Task: estimate the DFT-r2SCAN result for CdHg3Zn2Se6 (Cm).
Answer: volume 27 Å³/atom

Q: What does DFT-PBEsol give for MgAuPd2 (P4/mmm)?
A: The volume is 15 Å³/atom.

Task: estimate the DFT-PBEsol result for ZrSc$_2$O (P6$_3$/mmc, no. 194).
Answer: volume 17 Å³/atom

Task: estimate the SevenNet-l3i5 (machine-learned potential) result for PbMgF$_6$ (R$\bar{3}$, no. 148).
Answer: volume 15 Å³/atom
As measured, PbMgF6 (R-3) has a volume of 13.88 Å³/atom (diffraction).